Cu3(SeO3)2Cl2 (C2/m): calculated and measured properties

Volume
- lab: 15.19 Å³/atom (292 K, diffraction)
- calculated, r2SCAN+rVV10: 15 Å³/atom
- calculated, r2SCAN+U+rVV10: 14.95 Å³/atom